{"compound": "ScSbS3", "space_group": "P21/m, monoclinic", "method": "DFT-LDA", "mean atomic volume [Å^3/atom]": 21.9}
{"compound": "Co3NiCu2", "space_group": "P-6m2, hexagonal", "method": "EAM (force field)", "mean atomic volume [Å^3/atom]": 11.4}
{"compound": "Sc4As2PSe", "space_group": "P4/mmm, tetragonal", "method": "DFT (PBEsol)", "mean atomic volume [Å^3/atom]": 19.3}
{"compound": "Ta4RhGa", "space_group": "I422, tetragonal", "method": "optPBE-vdW", "mean atomic volume [Å^3/atom]": 17.3}
{"compound": "Co3Ni", "space_group": "I4/mmm, tetragonal", "method": "SevenNet-l3i5 (machine-learned potential)", "mean atomic volume [Å^3/atom]": 10.9}
{"compound": "Ra2SrPtO6", "space_group": "Fm-3m, cubic", "method": "r2SCAN meta-GGA", "mean atomic volume [Å^3/atom]": 16.2}
{"compound": "RbHgBr3", "space_group": "C2/m, monoclinic", "method": "SevenNet-0 (machine-learned potential)", "mean atomic volume [Å^3/atom]": 41.1}
{"compound": "MgZn2", "space_group": "C2/c, monoclinic", "method": "DFT (PBEsol)", "mean atomic volume [Å^3/atom]": 16.1, "measured": "MgZn2 (P63/mmc): volume = 16.23 Å³/atom (diffraction)"}
{"compound": "CoAu2Sn4", "space_group": "P-1, triclinic", "method": "r2SCAN meta-GGA", "mean atomic volume [Å^3/atom]": 21.6}
{"compound": "CuGaAl", "space_group": "P4/nmm, tetragonal", "method": "r2SCAN meta-GGA", "mean atomic volume [Å^3/atom]": 15.7}
{"compound": "tungsten (W)", "space_group": "Pm-3n, cubic", "method": "r2SCAN+D3(BJ)", "mean atomic volume [Å^3/atom]": 16.0, "measured": "volume = 16.42 Å³/atom (diffraction)"}
{"compound": "CrRh2Te4", "space_group": "C2/m, monoclinic", "method": "r2SCAN meta-GGA", "remark": "doubtful", "mean atomic volume [Å^3/atom]": 23.4}
{"compound": "Mg2RuGa", "space_group": "P63/mmc", "method": "r2SCAN meta-GGA", "mean atomic volume [Å^3/atom]": 17.5}
{"compound": "Cd6Zn6S9Te2Se", "space_group": "P31m, trigonal", "method": "DFT (PBEsol)", "mean atomic volume [Å^3/atom]": 23.6}
{"compound": "RhSbO4", "space_group": "P21/c, monoclinic", "method": "r2SCAN+rVV10", "mean atomic volume [Å^3/atom]": 11.1}
{"compound": "CuPtSb", "space_group": "Cmce", "method": "PET-OMAD-S (machine-learned potential)", "mean atomic volume [Å^3/atom]": 17.3}